Simulation summary

Q: What does isotropic Eliashberg theory in r²SCAN give for Sc5MoTcC7 (Amm2)?
A: The superconducting temperature by isotropic Eliashberg theory in r2SCAN is 0.0 K.

Q: What does r2SCAN meta-GGA give for LiPt2Cu2 (R-3m)?
A: The phonon-limited resistivity at 300 K is 4.4 μΩ cm.

Task: estimate the r2SCAN meta-GGA result for ZnBe2Te3 (P6_3mc).
Answer: bulk modulus 55 GPa

Q: What does r²SCAN with the coupling to phonons give for Zr4N3 (I4/mmm)?
A: The Sommerfeld coefficient γ in r2SCAN is 14.22 mJ/(mol K²).

Q: What does r2SCAN meta-GGA give for NdSBr (P2_1/c)?
A: The density is 4.94 g/cm³ and the energy above competing phases is -16 meV/atom.
When it is measured, the density is 5.1 g/cm³ (monoclinic, X-ray density).

Task: estimate the the Bethe-Salpeter equation (on r²SCAN's bands) result for B9C2N9 (P1).
Answer: binding energy of the lowest singlet exciton by the Bethe-Salpeter equation 0.673 eV, height of the first bright exciton above the lowest singlet 0.000 meV, separation of the lowest singlet from the first that isn't dark 0.000 meV, total oscillator strength of the first bright exciton 2.31 per nm³, best-polarised oscillator strength of the first bright exciton 6.9 per nm³ and height of the lowest singlet exciton above the lowest triplet 297.6 meV

Q: What does r2SCAN meta-GGA give for Be2GeS4 (I-4)?
A: The calculated least direct gap is 2.65 eV.

Q: What does r²SCAN+U give for Lu7BiMo4O24 (P1)?
A: The volume is 12.1 Å³/atom.

Task: estimate the r²SCAN+rVV10 result for Mg2PbAs2 (P6_3/mmc).
Answer: volume 24.5 Å³/atom

Q: What does Meep, on r²SCAN give for Hf4Ti2RhIr5Bi2Sb4 (P2_1/m)?
A: The wire-grid extinction ratio at 365 nm is 37.5 dB and the wire-grid transmittance at 365 nm is 64 %.

Task: estimate the r²SCAN+U result for MnSnGeO5 (P-1).
Answer: calculated band gap 1.82 eV

Task: estimate the Boltzmann equation in PET-MAD, on a structure that the potential relaxed and DFT didn't result for Cs3YBi2 (Ibam) (temperature: 300).
Answer: mean lattice thermal conductivity at 300 K by the Boltzmann equation in a learned potential 0.32 W/(m K), lattice thermal conductivity in its best direction at 300 K by the Boltzmann equation in a learned potential 0.55 W/(m K), lattice thermal conductivity in its worst direction at 300 K by the Boltzmann equation in a learned potential 0.19 W/(m K), ratio of the best direction's lattice thermal conductivity to the worst's at 300 K by the Boltzmann equation in a learned potential 2.81, mean lattice thermal conductivity with one isotope of each element at 300 K by the Boltzmann equation in a learned potential 0.32 W/(m K) and mean width of the phonons, as a share of their frequency, at 300 K by the Boltzmann equation in a learned potential 5.07 %

Task: estimate the r2SCAN meta-GGA result for DyScSb2 (R-3m).
Answer: phonon-limited resistivity at 300 K 19.1 μΩ cm

Q: What does r2SCAN meta-GGA give for BS (C2/m) (carriers: electrons, per-atom: 0.05)?
A: The superconducting temperature with 0.05 electrons per atom in r2SCAN is 16.2 K, the superconducting temperature by anisotropic theory with 0.05 electrons per atom in r2SCAN is 16.1 K, the electron-phonon coupling λ with 0.05 electrons per atom in r2SCAN is 0.70 and the logarithmic mean energy of the phonons that couple with 0.05 electrons per atom in r2SCAN is 42.0 meV.

Q: What does linear response in r²SCAN give for HfB (Cmcm)?
A: The electron-phonon coupling λ in r2SCAN is 0.36.

Task: estimate the vdW-DF3-opt2 result for Pb3As2 (R-3m).
Answer: formation energy -0.03 eV/atom

Q: What does r²SCAN+rVV10 give for KAl2GeAs (P3m1)?
A: The density is 3.32 g/cm³, the energy above competing phases is -21 meV/atom and the cohesive energy is 3.54 eV/atom.

Task: estimate the r²SCAN, from the elastic constants result for Be2SiO4 (R-3).
Answer: longitudinal sound speed of a polycrystal 10.53 km/s, shear sound speed of a polycrystal 5.92 km/s and Debye temperature from the elastic constants 945 K
Experimentally, Be2SiO4 (R-3) has a longitudinal speed of sound of 10.79 km/s (isotropic average of measured elastic constants), a transverse speed of sound of 5.74 km/s (isotropic average of measured elastic constants) and a Debye temperature of 933 K (single crystal, from elastic constants, mean sound speed from measured single-crystal elastic constants).

Task: estimate the r²SCAN+rVV10 result for Cd3InAsS3 (P3m1).
Answer: bulk modulus 61 GPa

Q: What does r2SCAN meta-GGA give for Li2Cu5S5 (R-3m)?
A: The bulk modulus is 65 GPa.

Task: estimate the HSE06 hybrid DFT result for Si3PON5 (P2_1).
Answer: calculated least direct gap 6.42 eV

Q: What does r2SCAN meta-GGA give for CdMo3Se4 (P-1)?
A: The shear modulus is 30 GPa and the Young's modulus is 77 GPa.

Q: What does HSE06 hybrid DFT give for ReTe2 (P-1)?
A: The calculated band gap is 0.71 eV.

Task: estimate the r2SCAN meta-GGA result for CrBeC2 (I-42d).
Answer: net magnetic moment 0.00 μB/atom